Simulation summary

Mg$_{2}$SnSiN$_{4}$ (I$\bar{4}$), (100) slab, d$_{slab}$ = 11.8 Å by PBEsol → VBM depth below vacuum 5.27 eV
aluminum gallium nitride (Al$_{5}$GaN$_{6}$) (P31m), (10$\bar{1}$0) slab, d$_{slab}$ = 4.7 Å by PBE+D3 → VBM depth below vacuum 5.42 eV
beta-Si3N4 (P63/m), (0001) surface, 4.4 Å film by rVV10 → VBM depth below vacuum 5.92 eV
Na$_{2}$LiSbO$_{4}$ (P$\bar{6}$m2), (11$\bar{2}$0) slab, d$_{slab}$ = 3.6 Å by PBEsol → VBM depth below vacuum 4.29 eV
magnesium zinc fluoride (MgZnF$_{4}$) (Cmmm), (100) slab, d$_{slab}$ = 13.4 Å by PBEsol → VBM depth below vacuum 9.02 eV
CeZrO$_{2}$S$_{2}$ (R3m), atomically thin sheet, 1-layer slab by HSE06 (remark: doubtful) → VBM depth below vacuum 7.96 eV
zirconium tin selenide (ZrSn$_{3}$Se$_{8}$) (P$\bar{3}$m1), atomically thin sheet, 1-layer slab by optB88-vdW → VBM depth below vacuum 6.34 eV
Al2PAs (P3m1), (11-20) surface, 9.9 Å film by vdW-DF-C09 → VBM depth below vacuum 5.50 eV
indium sulfide (InS) (P6$_{3}$/mmc), atomically thin sheet, 3 monolayers by r²SCAN+rVV10 → VBM depth below vacuum 6.24 eV
Ga$_{2}$AsBi (P3m1), (11$\bar{2}$0) slab, d$_{slab}$ = 6.5 Å by PBE → VBM depth below vacuum 4.65 eV
indium gallium arsenide (InGa$_{2}$As$_{3}$) (Cmc2$_{1}$), (010) slab, d$_{slab}$ = 7.1 Å by PBE → VBM depth below vacuum 4.95 eV
Zn$_{2}$Sn$_{2}$GeO$_{8}$ (C2/m), (100) slab, d$_{slab}$ = 5.2 Å by PBEsol → VBM depth below vacuum 7.18 eV
Al$_{2}$SeS (R3m), atomically thin sheet, 2 monolayers by PBEsol+D3 (remark: doubtful) → VBM depth below vacuum 5.80 eV
rock-salt CdS (Fm-3m), (001) surface, 10.8 Å film by PBE → VBM depth below vacuum 5.19 eV; vs expt.: CdS (P63mc): ionisation energy = 7.21 eV
B$_{2}$AlP$_{2}$As (P3m1), (11$\bar{2}$0) slab, d$_{slab}$ = 7.0 Å by PBE → VBM depth below vacuum 5.39 eV
Ta$_{2}$AsP (Imm2), (010) slab, d$_{slab}$ = 3.4 Å by PBE → VBM depth below vacuum 4.81 eV
titanium bismuth aluminum oxide (TiBi$_{2}$AlO$_{6}$) (R$\bar{3}$), (11$\bar{2}$0) slab, d$_{slab}$ = 11.1 Å by r2SCAN → VBM depth below vacuum 4.75 eV
manganese zinc sulfide (MnZnS$_{2}$) (P3m1), (11$\bar{2}$0) slab, d$_{slab}$ = 7.7 Å by HSE06 (remark: not the ground state; doubtful: the run may have ended in a false, metastable or unconverged electronic or spin state) → VBM depth below vacuum 6.09 eV
ferroelectric NaNO$_{2}$, (110) slab, d$_{slab}$ = 14.8 Å by PBE+D3(BJ) → VBM depth below vacuum 5.67 eV
cubic BSb, (110) slab, d$_{slab}$ = 9.3 Å by PBEsol → VBM depth below vacuum 4.74 eV
GeSnO$_{4}$ (Cmmm), (010) slab, d$_{slab}$ = 10.0 Å by PBE → VBM depth below vacuum 7.16 eV
Cs$_{2}$SnI$_{6}$ double perovskite, (111) slab, d$_{slab}$ = 20.0 Å by PBEsol+D3 → VBM depth below vacuum 5.53 eV; vs expt.: Cs2SnI6 (Fm-3m): ionisation energy = 5.94 eV (powder, 300 K, UPS)
indium gallium aluminum phosphide (InGa$_{2}$Al$_{2}$P$_{5}$) (Imm2), (100) slab, d$_{slab}$ = 5.8 Å by LDA → VBM depth below vacuum 5.49 eV
GaAl4Sb5 (Imm2), (100) surface, 4.4 Å film by PBE → VBM depth below vacuum 4.87 eV
MgSiP$_{2}$ (Pna2$_{1}$), (010) slab, d$_{slab}$ = 8.1 Å by PBEsol → VBM depth below vacuum 5.61 eV
GeBi$_{2}$Te$_{4}$, Ti$_{Bi}$ center (site 2 of 2) in a sheet, 1 out of 8 by r2SCAN (remark: doubtful) → VBM depth below vacuum 4.75 eV
hafnium titanium oxide (HfTiO$_{4}$) (P2/c), (010) slab, d$_{slab}$ = 11.2 Å by r2SCAN → VBM depth below vacuum 8.06 eV
InGaSeTe, atomically thin sheet by PBE (remark: doubtful) → VBM depth below vacuum 4.85 eV
yttrium scandium oxide (YScO$_{3}$) (P3m1), (11$\bar{2}$0) slab, d$_{slab}$ = 7.1 Å by MS2 → VBM depth below vacuum 4.57 eV
rutile SnO$_{2}$, (001) slab, d$_{slab}$ = 4.8 Å by PW91 → VBM depth below vacuum 6.28 eV; vs expt.: SnO2 (P42/mnm): ionisation energy = 7.9 eV
cuprite Cu$_{2}$O, (111) slab, d$_{slab}$ = 7.5 Å by HSE03 → VBM depth below vacuum 5.65 eV; vs expt.: ionisation energy = 5.54 eV (cuprite, simple cubic, (111) face, 300 K, photoemission with 6 eV laser light)
2H-SiC (P6$_{3}$mc), (11$\bar{2}$0) slab, 9.3 Å film with H-terminated surfaces by PBE → VBM depth below vacuum 5.08 eV